monoclinic Hf$_{2}$Te$_{3}$SeCl$_{4}$ (space group No. 8), constrained to the Hf$_{2}$Te$_{3}$SCl$_{4}$ lattice / HSE06+D3 / mean distance to the closest neighbouring atom: 2.546 Å / average of the 3 shortest interatomic distances from the Se site: 2.642 Å
CuCoF4 (space group Immm) / PBEsol+DMFT / long-time d-shell moment in the paramagnet (maximum over sites): 2.908 μB / largest unscreened (instantaneous) d-shell local moment: 2.924 μB
orthorhombic TiNi$_{3}$ (space group No. 59), external pressure of 15 GPa / DFT-PBEsol / volume: 11 Å³ per atom [measured: TiNi3 (P63/mmc) at ambient pressure: volume 11.67 Å³/atom (diffraction)]
hexagonal InBi$_{2}$ (space group No. 191) / SevenNet-0 (machine-learned potential) / elastic stiffness c44: 2.79 GPa / Poisson's ratio ν$_{H}$ in the Hill approximation: 0.459
Cs2KAg3O6 (space group C2/m, monoclinic), same cell size and shape as KRb2Ag3O6 / DFT-r2SCAN / mean distance to the closest neighbouring atom: 2.215 Å / average of the 10 shortest interatomic distances from the Cs site: 2.981 Å
Sr2Ge3O8 (space group C2/m) / DFT-r2SCAN / calculated VBM–CBM gap: 3.4 eV
trigonal PbHgS$_{2}$ (space group No. 156), constrained to the SnHgS$_{2}$ lattice / DFT-PBEsol / calculated VBM–CBM gap: 0.0 eV
tetragonal NaLaSi$_{2}$O$_{6}$ (space group No. 123) / DFT-PBEsol / Hill shear modulus: 138.6 GPa / modulus of elasticity (Hill average): 345.6 GPa / elastic stiffness c11: 368.3 GPa / elastic stiffness c12: 159.6 GPa / elastic stiffness c13: 174.7 GPa
tetragonal Ta$_{2}$MnPd$_{9}$ (space group No. 139), ordered, space group I4/mmm, 56% unlike pairs / DFT-PBEsol / crystallographic density D$_{x}$: 12.87 g/cm^3 / mean distance to the closest neighbouring atom: 2.713 Å / a-axis lattice constant: 5.510 Å / cell length c: 23.37 Å
TiPt4S4Se6 (space group P3m1), +6.75% shear strain between [1-100] and [0001] / SCAN+rVV10 / density of states within about 0.4 eV of the Fermi energy: 0.180 states/eV per atom
orthorhombic K$_{2}$CuC$_{2}$O$_{6}$ (space group No. 43), external pressure of 9 GPa / DFT-PBEsol / calculated VBM–CBM gap: 0.8 eV
rhombohedral CaPbTl$_{2}$Se$_{2}$Br$_{2}$ (space group No. 160) / rev-vdW-DF2 / volume: 32 Å³ per atom
triclinic C$_{2}$H$_{7}$N$_{3}$S$_{2}$ (space group No. 2) / DD-r2SCANH / calculated lowest direct bandgap: 3.337 eV
orthorhombic Ti$_{5}$Cd$_{3}$ (space group No. 65) / DFT-PBEsol (remark: doubtful: the average over energy may be far from the value at the Fermi level itself, and can even change the other way) / density of states within about 0.2 eV of the Fermi energy: 1.229 states/eV per atom
Ta2TiMoSi4 (space group Pmm2), +1% uniaxial strain along [010] / HISS / volume: 15 Å³ per atom
Ta4MoSSe9 (space group R3m), +2.4% biaxial strain in the (0001) plane, other dimensions held / DFT-r2SCAN / density of states within about 0.4 eV of the Fermi energy: 0.534 states/eV per atom
VAl4 (space group Im-3m) / DFT-r2SCAN / crystallographic density D$_{x}$: 2.656 g/cm^3 / mean distance to the closest neighbouring atom: 2.527 Å / a-axis lattice constant: 5.835 Å / average of the 2 shortest interatomic distances from the Al site: 2.527 Å
monoclinic CdBi$_{2}$S$_{4}$ (space group No. 12) / DFT-r2SCAN / conduction-band effective mass: 0.30 mₑ
trigonal Mg$_{4}$Zn$_{2}$S$_{3}$Te$_{3}$ (space group No. 156) / AM05 / directional harmonic mean hole mass ⟨1/m$_{h}$*⟩⁻¹: 0.443 mₑ
HfAlGe (space group Cmcm), +0.75% biaxial strain in the (001) plane / DFT-r2SCAN / volume: 18 Å³ per atom
rhombohedral Ag$_{3}$Ru$_{4}$ (space group No. 166) / DFT-PBEsol / volume: 15 Å³ per atom
monoclinic HfNbSeTe$_{3}$ (space group No. 6) / DFT-HSE06 / density of states within about 0.2 eV of the Fermi energy: 0.422 states/eV per atom
tetragonal Cs$_{5}$AuO$_{2}$Se (space group No. 123) / DFT-PBEsol / elastic stiffness c33: 52.63 GPa / elastic stiffness c44: 5.09 GPa / Poisson's ratio ν$_{H}$ in the Hill approximation: 0.332 / polycrystalline P-wave velocity: 2.577 km/s / isotropic aggregate V$_{S}$: 1.292 km/s / θ$_{D}$ from the mean sound velocity: 130.3 K
tetragonal ordered Ca$_{3}$Sn$_{0.5}$Si$_{0.5}$O (space group No. 123), +1.2% (110) biaxial strain / DFT-r2SCAN / strain-induced change in total energy: 2.490 meV/atom / mean in-plane stress (negative in compression): 1.647 GPa
rhombohedral Nb$_{2}$CSe$_{2}$ (space group No. 166), initial space group R$\bar{3}$m / HSE06+D3(BJ) / volume: 16 Å³ per atom
trigonal GaAl$_{2}$Sb$_{3}$ (space group No. 156), ordered, space group P3m1, 33% unlike pairs / DFT-HSE06 / calculated VBM–CBM gap: 1.0 eV
rhombohedral ZrTeClI (space group No. 160) / r2SCAN+D3(BJ) (remark: doubtful: the cell is unstable against strain in DFT) / elastic stiffness c11: 61.14 GPa / elastic stiffness c12: 68.82 GPa / elastic stiffness c13: 9.65 GPa / elastic stiffness c33: 24.52 GPa / elastic stiffness c44: 6.53 GPa
orthorhombic BaZnHgGa$_{2}$ (space group No. 44) / DFT-PBEsol / volume: 23 Å³ per atom
BaMgIn3 (space group I-4m2), +0.75% uniaxial strain along [100] / BEEF-vdW / volume: 31 Å³ per atom
hafnon (HfSiO$_{4}$), -1% (001) biaxial strain / MACE-MPA-0 (machine-learned potential) / strain-induced change in total energy: 2.792 meV/atom / mean in-plane stress (negative in compression): -4.176 GPa
orthorhombic TaW$_{5}$Mo (space group No. 42), -4.5% (001) biaxial strain / DFT-r2SCAN / calculated VBM–CBM gap: 0.0 eV
AgInOS (space group P21/c) / MACE-MPA-0 (machine-learned potential) (remark: doubtful; without LO-TO splitting) / highest Γ-point phonon frequency: 485 1/cm